First-principles data

CuBiOTe (P4/nmm) | DFT-r2SCAN | volume 20 Å³ per atom
SnSi₅C₆ (C2), at a pressure of 15 GPa | GFN1-xTB (tight binding) | volume 11 Å³ per atom
LaLiOS (P4/nmm) | PET-MAD-S 1.6 (machine-learned potential) | volume 18 Å³ per atom
ScAl₃O₆ (Cm), +1.2% isotropic strain within the (100) plane | WC | volume 10 Å³ per atom
SrMg₂Bi₂ (P-3m1), +1.2% axial strain in the [11-20] direction | PET-OMAD-S+D3(BJ) (machine-learned potential) | volume 30 Å³ per atom
TiPdSi₂ (Pmc2₁), -1.2% axial strain in the [001] direction | DFT-r2SCAN | volume 15 Å³ per atom
rock-salt scandium nitride (Fm-3m) | DFT-PBE | volume 12 Å³ per atom; vs experiment: volume = 11.46 Å³/atom (diffraction)
tantalum nitride (P-62m) | PET-MAD-S 1.6 (machine-learned potential) | volume 11 Å³ per atom; vs experiment: volume = 11.34 Å³/atom (diffraction)
Sr2OsGaO6 (Fm-3m) | MACE-MPA-0 (machine-learned potential) (remark: not the ground state) | volume 12 Å³ per atom
ZrTi₂Hf₂N₅ (R3m) | DFT-PBEsol | volume 11 Å³ per atom
ZrMoCoSi2 (I-4m2), -0.5% biaxial strain in the (001) plane | MACE-MPA-0 (machine-learned potential) | volume 15 Å³ per atom
NiCuSe₂S₂ (P2/m) | DFT-PBE | volume 18 Å³ per atom
Sr3Ir2O7 (Ccce), +1% uniaxial strain along [100] | DFT-PBEsol | volume 13 Å³ per atom
rock-salt LaN (Fm-3m), +1.2% uniaxial strain along [001] | DFT-PBEsol | volume 18 Å³ per atom; vs experiment: unstrained LaN (Fm-3m): volume = 18.30 Å³/atom (diffraction)
LiCu₃Sn₂ (P-3m1) | AM05 | volume 18 Å³ per atom
GeSi₅N₈ (I-4), +1.6% isotropic strain within the (001) plane | DFT-PBEsol | volume 10 Å³ per atom
Nb₄Te₃ (R-3m) | rVV10 | volume 22 Å³ per atom
γ-nickel orthosilicate, ferromagnetic (001) planes stacked antiferromagnetically | DFT-PBE | volume 10 Å³ per atom; vs experiment: Ni2SiO4 (Fd-3m): volume = 9.30 Å³/atom (296 K, diffraction)
Y₃Fe₄Sn₄ (Immm) | DFT-PBE | volume 21 Å³ per atom
SnSiGe₂ (P-4m2) | r2SCAN+rVV10 | volume 25 Å³ per atom
Pt₈In₂P (P4/mmm) | PET-OMAD-S (machine-learned potential) | volume 16 Å³ per atom
bcc iron (Im-3m) | DFT-r2SCAN | volume 12 Å³ per atom; vs experiment: volume = 11.64 Å³/atom (10 K, diffraction)
wurtzite magnesium oxide (P6₃mc), +2% isotropic strain within the (11-20) plane | PET-OMat-S (machine-learned potential) | volume 12 Å³ per atom; vs experiment: unstrained MgO (Fm-3m): volume = 9.34 Å³/atom (diffraction)
NiMn (R-3m) | DFT-PBE | volume 11 Å³ per atom; vs experiment: NiMn (P4/mmm): volume = 11.89 Å³/atom (diffraction)
InGa4ScN6 (Cm) | PET-OMAD-S (machine-learned potential) | volume 12 Å³ per atom
FeCoNi (P3m1), +0.5% isotropic strain within the (0001) plane | MEAM (force field) | volume 11 Å³ per atom
cerium(IV) germanate (I4₁/a) | DFT-PBEsol | volume 12 Å³ per atom
ZrTiNb₄N₆ (C2), at a pressure of 6 GPa | DFT-r2SCAN | volume 11 Å³ per atom
Cd₇S₅Se₂ (I-4m2) | PET-MAD-S 1.6+D3(BJ) (machine-learned potential) | volume 26 Å³ per atom
Ru₅PdGe₂Si (Amm2), at a pressure of 3 GPa | DFT-PBEsol | volume 14 Å³ per atom
Cd₄SSeTe₂ (Pm), +2.4% isotropic strain within the (001) plane | RPBE | volume 34 Å³ per atom
AlB₃As₄ (Imm2), at a pressure of 4.5 GPa | r2SCAN+D3(BJ) | volume 15 Å³ per atom